First-principles data

According to r²SCAN, Ba2LuPO6 (space group Fm-3m, no. 225) ((001) in-plane biaxial strain of +1.6%) has a calculated smallest direct gap of 4.959 eV.
According to DFT-LDA, Cu2CdPbS2Se2 (space group C2, no. 5) (+3.6% [010]/[100] shear strain) has a density of states within about 0.2 eV of the Fermi level of 0.255 states/eV per atom.
According to GGA-PBEsol, Pd4Ni (space group I4/mmm, no. 139) ([110] axis strained by +2%, remaining dimensions unchanged) has a net magnetic moment of 0.42 μB/atom.
According to r²SCAN+rVV10, CaPbTeBr2 (space group P2/m, no. 10) has a mean electron effective mass of 0.35 m_e.
At the HSE level, ordered In0.2Al0.8N (space group R-3m, no. 166) ((0001) in-plane biaxial strain of -0.8%) shows a calculated smallest direct gap of 4.648 eV. Measurements on In0.2Al0.8N (alloy, P63mc) find a band gap of 4.44 eV (film, in the basal plane, 300 K, spectroscopic ellipsometry).
According to r²SCAN, Cu2Sb-type manganese aluminum germanide (space group P4/nmm, no. 129) (+2% biaxial (110) strain at constant perpendicular cell length) (remark: without LO-TO splitting) has a highest zone-center phonon frequency of 318 cm-1.
At the HSE06+D3 level, ScSeF (space group C2/m) (+2.25% biaxial strain in the (001) plane) shows a longest distance from F to its first shell of neighbours of 2.196 Å and a strain normal to the (001) plane of -2.008 %.
At the vdW-DF-cx level, Sr2CdCu (space group R3m) shows a density of states within about 0.2 eV of the Fermi level of 0.611 states/eV per atom, a mean Fermi velocity of 5.393 10⁵ m/s, a Drude plasma energy (mean over directions) of 4.345 eV, a Drude plasma energy (in the basal plane) of 4.450 eV, a Drude plasma energy (along c) of 4.128 eV and a resistivity times mean free path, ρλ (mean over directions) of 17.14 10⁻¹⁶ Ω m².
According to r²SCANh+SOC, MgCd3Te3Se (space group Pm) has a calculated band gap of 1.58 eV.
At the r²SCAN level, Zn4InGaO7 (space group P6_3/mmc, no. 194) (+1% axial strain in the [1-100] direction) shows an energy relative to the unstrained cell of 0.543 meV/atom and a uniaxial stress, positive in tension of 1.490 GPa.
According to HSE, Y2PBi (space group P4/nmm, no. 129) has a calculated band gap of 0.00 eV.
According to r²SCAN, ScIrGa2 (space group Cmcm, no. 63) (at 6 GPa) has a lattice constant a of 4.180 Å, a lattice constant b of 9.541 Å, a lattice constant c of 6.423 Å, a density of 9.766 g/cm³, a mean distance to the nearest neighbour of 2.566 Å and a shortest distance from Ir to its first shell of neighbours of 2.512 Å.
At the GGA-PBEsol level, KAlSbH (space group R3m) (-1% biaxial strain in the (0001) plane) shows a volume of 25.2 Å³/atom.
At the GGA-PBEsol level, Pb3CdSnTe5 (space group R3m, no. 160) (remark: without LO-TO splitting) shows a highest zone-center phonon frequency of 130 cm-1.
At the HSE06+BSE level, zirconium(IV) silicate (ZrSiO4) (space group I4_1/amd, no. 141) ((110) in-plane biaxial strain of +1%) shows a binding energy of the lowest direct exciton of 0.895 eV, an energy of the lowest bright exciton of 5.809 eV and a refractive index at 589 nm with excitons of 2.042. When unstrained ZrSiO4 (zircon, I41/amd) is measured, the refractive index is 1.923 (at 589 nm, approximate).
At the GGA-PBEsol level, diindium pentatelluride (In2Te5) (space group I4/m, no. 87) shows a volume of 33.2 Å³/atom. When In2Te5 (C2/c) is measured, the volume is 35.19 Å³/atom (diffraction).
According to r²SCAN+SOC, Rb2NaGaI4 (space group P2/m, no. 10) has a volume of 42.4 Å³/atom.
According to HSE, ZrNbC2 (space group R3m, no. 160) has a volume of 12.2 Å³/atom.
According to r²SCAN, ordered Cs1.5K0.5AgAs (space group Pm, no. 6) (remark: doubtful) has a mean electronic relative permittivity of 6.174 and a long-wavelength refractive index (mean over directions) of 2.485.
According to MACE-MPA-0+D3(BJ) (machine-learned potential), Ba2HfZrO6 (space group Fm-3m) (remark: without LO-TO splitting) has a highest zone-center phonon frequency of 777 cm-1.
According to PBEsol+D3, RbInO2 (space group R-3m, no. 166) has a formation energy of -1.76 eV/atom.
At the rVV10 level, Sb2Se2Te (space group R3m, no. 160) (+2.4% axial strain in the [1-100] direction) shows a lowest optical phonon at the zone centre (negative if imaginary) of 39.77 cm⁻¹.
According to DFT-LDA, D03-ordered triiron aluminide ((111) in-plane biaxial strain of +3.6%) has a volume of 11.7 Å³/atom.
At the GGA-PBEsol level, Ta2Nb2VN5 (space group P-6m2, no. 187) shows a density of states within about 0.2 eV of the Fermi level of 0.110 states/eV per atom, a shear modulus (Hill average) of 239.8 GPa, a Young's modulus (Hill average) of 584.5 GPa, an elastic constant C11 of 627.8 GPa, an elastic constant C12 of 213.3 GPa and an elastic constant C13 of 150.6 GPa.